DFT results

With r2SCAN+U, we obtain for Cu2Ti3O8 (space group #12) a G of 67 GPa and a modulus of elasticity in tension of 175 GPa.
With HSE06, as a correction to r2SCAN+rVV10, we obtain for the (010) surface of Li2CdSiSe4 (space group Pmn21) (against: water) an ionisation energy calculated with HSE06 of 6.27 eV and a HSE06 electron affinity of 3.24 eV.
Calculations on MgTi36Si17N18 (space group #187) with r2SCAN yield a mass per unit volume of 4.64 g cm⁻³, a cohesive energy (E_coh) of 5.96 eV per atom and a DOS(E_F) of 0.335 per eV per atom.
Calculations on ZrSiTe (space group P4/nmm) with r2SCAN yield an average volume per atom of 23 Å^3/atom. As measured, ZrSiTe (P4/nmm) has a volume of 21.58 Å³/atom (diffraction).